## CaC4O4 (I41/amd)
HSE06 results
volume per atom: 13.6 A^3/atom

## Sc2CSe (R3m), (11-20) surface plane, 5.6 Å thin film
HLE17 results
computed smallest direct gap: 1.251 eV

## CaIn2Bi2 (P63/mmc), (0001) surface, 9.2 Å film
r2SCAN results
mean nearest-neighbour (NN) spacing: 3.041 Å
slab thickness d between the centres of the outermost atoms: 6.493 Å
minimum atomic pair distance r_min: 2.986 Å

## Ga2MgTe4 (I-42m), (101) surface plane, 21.4 Å thin film
PBEsol results
E_surf: 0.34 J/m^2

## PdCsO6I (P312)
rev-vdW-DF2 results
remark: doubtful
hole eff. mass (directional harmonic avg.): 4.345 m₀

## TaCo (Cmcm), (010) surface, 4.1 Å film
EAM (force field) results
E_surf: 2.18 J/m^2

## AlB2-type magnesium diboride (P6/mmm), (10-11) surface plane, 6.3 Å thin film
HSE06 results
workfunction: 3.67 eV

## AgInSeTe (Cc), (010) surface, 8.8 Å film
sX-LDA results
computed smallest direct gap: 1.542 eV

## Ga6N3P2As (Pm), neutral N vacancy (site 3 of 3), 24-atom cell, from the pure elements
N12 results
remark: doubtful: it includes the strain energy of another functional's geometry
formation energy: 1.77 eV

## βII-lithium manganese silicate
r2SCAN results
lattice constant a: 6.291 Å
cell parameter along the b axis: 5.340 Å
unit-cell edge length c: 4.966 Å
lab value: a = 6.313, b = 5.368, c = 4.968 Å (295 K, diffraction, on the paper's own axes)

## Ag2HgSnSTe3 (Cm)
r2SCAN results
volume per atom: 31.3 A^3/atom

## ZrRhSb (F-43m)
LDA results
computed width of the largest electronic gap close to E_F: 1.181 eV
computed HOMO-LUMO energy gap ΔE_HL: 1.181 eV